[r2SCAN+U+rVV10] Rb2MnTiCl6 (space group C2/m): E_f = -2.00 eV per atom
[HSE06+D3] Sb2S3 (space group Cm): E_f = -0.20 eV per atom; vs experiment: Sb2S3 (Pnma): formation enthalpy -151.7 kJ/mol (298 K, EMF of concentration cells)
[r2SCAN] Ba2LuNbO6 (space group C2/m): E_f = -3.41 eV per atom
[PBE] Li3Bi (space group I4/m): E_f = -0.45 eV per atom; vs experiment: Li3Bi (Fm-3m): formation enthalpy -230 kJ/mol (298 K, thermochemical tables)
[r2SCAN] K2Sr8O9 (space group R-3m): E_f = -2.66 eV per atom
[r2SCAN+rVV10] Ba2Cu3O4Br2 (space group C2/m): E_f = -1.65 eV per atom
[r2SCAN] NaTaSe2 (space group P63/mmc): E_f = -1.10 eV per atom
[r2SCAN] U3Si2 (space group P4/mbm), NSP calculation: E_f = -0.11 eV per atom; vs experiment: U3Si2 (P4/mbm): formation enthalpy -40.8 kcal/mol (298 K)
[PBE] CuNb2BS2 (space group R3m), no spin: E_f = -0.72 eV per atom
[PBE] Ba3CaSi2 (space group P21/m): E_f = -0.39 eV per atom
[r2SCAN+U] Mn2O3 (space group Pbcn): E_f = -1.95 eV per atom; vs experiment: Mn2O3 (phase not stated): formation enthalpy -957 kJ/mol (298 K)
[PBE] BiVO4 (space group P21/m), NSP calculation: E_f = -1.89 eV per atom
[r2SCAN] LiCu3Si (space group P4/nmm): E_f = -0.16 eV per atom
[r2SCAN] MnCo4GaAl4 (space group R-3m): E_f = -0.38 eV per atom
[PBE] UCuP2 (space group I4/mmm): E_f = -0.67 eV per atom
[HSE06+D3] Na3AuO2 (space group Ibam): E_f = -1.15 eV per atom
[r2SCAN+D4] PtIBr (space group P21/c): E_f = -0.24 eV per atom
[PBE] LaInS3 (space group Pnma): E_f = -1.36 eV per atom
[PBE] K2Cd3Pb (space group P63/mmc): E_f = -0.13 eV per atom
[r2SCAN+U+rVV10] FeOsCl8 (space group C2/c): E_f = -0.77 eV per atom
[r2SCAN] RbReF6 (space group R-3m): E_f = -2.64 eV per atom
[r2SCAN+rVV10] K3BeH5 (space group I4/mcm): E_f = -0.37 eV per atom
[r2SCAN] Li2CoSe2 (space group Pmma): E_f = -0.91 eV per atom
[HSEsol] KLuI4 (space group P2/c): E_f = -1.53 eV per atom
[r2SCAN+rVV10] SrLaAsTe (space group R3m): E_f = -1.86 eV per atom
[r2SCAN] Rb3Mn4CuP4 (space group I4/mmm): E_f = -0.58 eV per atom
[PBE0] HgCr2O4 (space group Fd-3m): E_f = -1.77 eV per atom
[r2SCAN+U] Rb2MnCl5 (space group Cmc21): E_f = -1.80 eV per atom
[r2SCAN+rVV10] Cu2PtCl6 (space group C2/m): E_f = -0.69 eV per atom
[r2SCAN] BaCa2P2 (space group P-3m1): E_f = -1.36 eV per atom
[r2SCAN+rVV10] scheelite-type KIO4: E_f = -0.81 eV per atom; vs experiment: formation enthalpy -110.1 kcal/mol (single crystal, 298 K)
[PBE] DyOI (space group P4/nmm): E_f = -2.73 eV per atom